* rock-salt SrO in Fm-3m: optB86b-vdW (remark: without LO-TO splitting) maximum zone-center phonon frequency (no LO-TO splitting) 211 cm⁻¹; vs measured: highest zone-centre phonon 224 cm⁻¹
* Cs2CuCl4 in Pnma: r2SCAN+rVV10 longitudinal velocity of sound 2.66 km s⁻¹, transverse sound velocity vt 1.33 km s⁻¹, ΘD 138 K
* ZrAu2 in I4/mmm: HSE06 (remark: in its own antiferromagnetic order) net magnetization 0.00 Bohr magnetons per atom
* jacobsite (MnFe2O4): vdW-DF3-opt2 ΔHf -1.50 eV atom⁻¹; vs measured: formation enthalpy -292.8 kcal/mol (spinel, 298 K, galvanic cell EMF)